GGA-PBE predicts that SrPbLa4O8 (Amm2) has a formation energy per atom of -2.88 eV atom⁻¹.
As measured, unstrained BaFCl (P4/nmm) has a volume of 23.25 Å³/atom (diffraction). PET-OMAD-S (machine-learned potential) predicts that matlockite-type BaFCl (P4/nmm) (+1% uniaxial strain along [110]) has a mean atomic volume of 22.8 Å³ per atom.
GGA-PBEsol predicts that EuCoPdAl9 (#187) has a net magnetization of 0.60 μB per atom.
rigid-ion Morse (force field) gives ZrGeSi2O8 (R3m) (remark: without LO-TO splitting) an ω_max(Γ) of 1163 cm^-1.
GGA-PBE predicts that BaSrTiSnO6 (#47) (at 2.5 GPa) has a mean atomic volume of 13.2 Å³ per atom.
r²SCAN predicts that PdNi7Ge4Si4 (#6) has a mean atomic volume of 13.0 Å³ per atom.
MACE-MPA-0 (machine-learned potential) gives CdZn3O4 (Cm) (+2% biaxial strain in the (100) plane, other dimensions held) an E_strain of 8.193 meV per atom and an avg. in-plane stress (+ = tension) of 4.699 GPa.
SCAN gives TiGeC2 (P63mc) (on the lattice of TiSiC2) a computed band gap E_g of 1.58 eV.
AM05 gives HgCuMgO3 (#25) (at 12 GPa) a DOS within ~0.4 eV of E_F of 0.414 states/eV per atom.
GGA-PBE gives Cu3In2AlO6 (#12) (at 12 GPa) a mean atomic volume of 11.9 Å³ per atom.
GFN1-xTB (tight binding) gives Cu2ClI (P3m1) a m_e* of 0.29 m_0.
GGA-PBEsol gives an atomically thin sheet of Ge3S2Te3Se (on the lattice of Sn3S2Te3Se) (remark: doubtful) a workfunction of 5.60 eV.
GGA-PBEsol predicts that ordered Ga0.75Al0.25N (#215) (+1% uniaxial strain along [111], other dimensions held) has an E_strain of 1.317 meV per atom and a uniaxial stress (tension positive) of 3.961 GPa.
LDA gives AlGaPSb (#6) (remark: doubtful) a m_e* of 0.15 m_0.
PET-OMat-S (machine-learned potential) gives Pd2PtNiGe2 (#187) a lowest zone-center optical phonon frequency (negative if imaginary) of -93.12 cm^-1.
GGA-PBEsol gives SnGe5Se6 (Pm) (+0.5% biaxial strain in the (001) plane) a lattice parameter a of 4.050 Å, a lattice parameter b of 11.99 Å, a lattice constant c of 5.686 Å, a volumetric mass density of 5.750 g/cm^3, an avg. NN distance r_NN of 2.668 Å and a shortest Se–X distance (X in the first shell) of 2.636 Å.
HSE06 predicts that GaAlAsSb (#156) has a computed direct gap E_g,dir of 1.099 eV.
PET-MAD-S 1.6 (machine-learned potential) predicts that Sc6InN7 (#71) (-3% uniaxial strain along [010]) has an E_strain of 12.70 meV per atom and a uniaxial stress (tension positive) of -12.24 GPa.
Experimentally, GaAs (cubic, F-43m) has a density of 5307 kg/m³ (single crystal). GGA-PBEsol gives gallium monoarsenide (GaAs) (#166) a volumetric mass density of 5.217 g/cm^3, an avg. NN distance r_NN of 2.456 Å, a lattice parameter a of 4.005 Å, a lattice constant c of 19.89 Å and an average of the 4 shortest interatomic distances from the As site of 2.463 Å.
revPBE gives tetragonal VIr (+1.5% biaxial strain in the (001) plane) a DOS within ~0.2 eV of E_F of 1.170 states/eV per atom, a mean magnitude of the group velocity on the Fermi surface of 3.975 10⁵ m/s and an avg. in-plane stress (+ = tension) of 5.729 GPa.
Stillinger-Weber (force field) predicts that ordered Cd0.75Zn0.25Se (#156) has a mean atomic volume of 26.3 Å³ per atom.
PET-OMat-S (machine-learned potential) predicts that B20 RuGe (#198) has a mean atomic volume of 14.6 Å³ per atom.
PBE+D3(BJ) gives W3MoS3Se5 (#156) (-1.2% biaxial strain in the (0001) plane) a directionally averaged hole effective mass (harmonic mean) of 1.263 m_0, an E_strain of 4.647 meV per atom and an avg. in-plane stress (+ = tension) of -3.217 GPa.
GGA-PBE predicts that TiCo2Al (#123) (+2% biaxial strain in the (110) plane) has a mean atomic volume of 12.7 Å³ per atom.